{"formula": "Ge3Si", "sg": "R3m", "case": "+2.4% biaxial strain in the (11-20) plane", "xc": "Tersoff (force field)", "energy relative to the unstrained cell [meV/atom]": 13.76, "mean in-plane stress, positive in tension [GPa]": 4.014}
{"formula": "Ge3Si3N8", "sg": "P-6", "case": "-3% biaxial strain in the (0001) plane", "xc": "PET-OMat-S (machine-learned potential)", "energy relative to the unstrained cell [meV/atom]": 29.57, "mean in-plane stress, positive in tension [GPa]": -13.77}
{"formula": "BeZn3S4", "sg": "P3m1", "xc": "PBEsol+D3(BJ)", "electron effective mass [m_e]": 0.21}
{"formula": "NbW2Mo", "sg": "P4mm", "xc": "GGA-PBEsol", "formation energy [eV/atom]": -0.07}
{"formula": "Ni3Cu3Ge2", "sg": "R3m", "case": "at 3 GPa", "xc": "LDA", "volume [Å³/atom]": 11.1}
{"formula": "HgZnSeTe", "sg": "R3m", "xc": "Stillinger-Weber (force field)", "shear modulus (Hill average) [GPa]": 19.12, "Young's modulus (Hill average) [GPa]": 51.44, "elastic constant C11 [GPa]": 77.14, "elastic constant C12 [GPa]": 41.48, "elastic constant C13 [GPa]": 42.45, "elastic constant C33 [GPa]": 94.35}
{"formula": "SnMoS4", "sg": "P-6m2", "case": "+2% biaxial strain in the (0001) plane, other dimensions held", "xc": "PBE+D3(BJ)", "remark": "without LO-TO splitting", "highest zone-center phonon [cm-1]": 411}
{"formula": "Cs2SnI6", "sg": "Fm-3m", "case": "-1% uniaxial strain along [001]", "xc": "r²SCAN", "lowest optical phonon at the zone centre (negative if imaginary) [cm⁻¹]": 10.27}
{"formula": "HfZrGe2O8", "sg": "Pmmm", "case": "+1% biaxial strain in the (001) plane", "xc": "GGA-PBE", "lattice constant a [Å]": 3.123, "lattice constant b [Å]": 6.734, "lattice constant c [Å]": 6.693, "density [g/cm³]": 6.406, "mean distance to the nearest neighbour [Å]": 2.002, "shortest distance from Hf to its first shell of neighbours [Å]": 2.037}
{"formula": "Ge2SbAsTe5", "sg": "P3m1", "case": "+1.6% biaxial strain in the (0001) plane", "xc": "rev-vdW-DF2", "volume [Å³/atom]": 29.3}
{"formula": "Ge3CdS2Te2", "sg": "P4/mmm", "xc": "GGA-PBE", "density [g/cm³]": 5.531, "mean distance to the nearest neighbour [Å]": 2.850, "lattice constant a [Å]": 4.074, "lattice constant c [Å]": 11.75, "mean distance from the Ge site to its 6 nearest neighbours [Å]": 2.885}
{"formula": "In3GaP4", "sg": "P-43m", "case": "-3% uniaxial strain along [110]", "xc": "PBE0@PBE", "calculated band gap [eV]": 1.84, "experiment": "In0.75Ga0.25P (P63mc): band gap = 1.6 eV (nanostructure, 10 K, photoluminescence assigned to band-to-band emission)"}
{"formula": "YLuSi2O7", "sg": "C2", "xc": "PET-OMAD-S (machine-learned potential)", "volume [Å³/atom]": 12.8}
{"formula": "Ga4P2AsSb", "sg": "Amm2", "xc": "GGA-PBE", "lowest optical phonon at the zone centre (negative if imaginary) [cm⁻¹]": 48.31}
{"formula": "Sr2HfNbO6", "sg": "P4/mmm", "xc": "GGA-PBEsol", "density of states within about 0.2 eV of the Fermi level [states/eV per atom]": 0.227}
{"formula": "Ge2SSe", "case": "2D sheet, +4% uniaxial strain along a shortest lattice vector", "xc": "HSE06", "ionization potential [eV]": 4.75}
{"formula": "LaB6", "sg": "Pm-3m", "case": "-1% biaxial strain in the (111) plane", "xc": "GGA-PBEsol", "density of states within about 0.2 eV of the Fermi level [states/eV per atom]": 0.130, "energy relative to the unstrained cell [meV/atom]": 2.249, "mean in-plane stress, positive in tension [GPa]": -3.427}
{"formula": "BaGd", "sg": "Pm-3m", "case": "-1% biaxial strain in the (001) plane", "xc": "LDA", "remark": "doubtful", "density of states within about 0.2 eV of the Fermi level [states/eV per atom]": 3.481, "spin polarisation near the Fermi level [%]": -49.01}
{"formula": "ScInO3", "sg": "R32", "xc": "mBJ", "hole mass (harmonic mean over directions) [m_e]": 1.633}
{"formula": "MnBi2S4", "case": "2D sheet, +1% biaxial strain in its plane", "xc": "MACE-MPA-0 (machine-learned potential)", "energy relative to the unstrained cell [meV/atom]": 1.373, "mean in-plane stress, positive in tension [N/m]": 1.122}
{"formula": "Zn5S2Se2Te", "sg": "Imm2", "xc": "LDA", "volume [Å³/atom]": 21.9}
{"formula": "InGa4N3As2", "sg": "R3m", "xc": "AM05", "remark": "doubtful: it includes the strain energy of another functional's geometry", "formation energy [eV/atom]": -0.08}
{"formula": "Cd2ZnTe3", "sg": "I-4m2", "xc": "GGA-PBE", "calculated smallest direct gap [eV]": 0.854}
{"formula": "Ti2CN", "sg": "R-3m", "xc": "RPBE", "density of states within about 0.2 eV of the Fermi level [states/eV per atom]": 0.326, "mean Fermi velocity [10⁵ m/s]": 6.073}